Calculated properties

Experiment gives CuSbS2 (Pnma) a formation enthalpy of -126.9 kJ/mol (powder, 298 K, EMF with a Cu+ solid electrolyte). At the PET-MAD-S 1.6 (machine-learned potential) level, CuSbS2 (Pmn21) (remark: doubtful: it includes the strain energy of another functional's geometry) shows a ΔHf of -0.3 eV atom⁻¹.

According to hybrid DFT (HSE06), a nanosheet of CdI2 has a CBM depth below vacuum of 3.6 eV.

According to DFT (PBEsol), MoFeNi2 (Pmmm) has a theoretical bandgap energy of 0.0 eV.

According to DFT (PBEsol), TaVO5 (Pm) has a theoretical minimum direct band gap of 1.379 eV.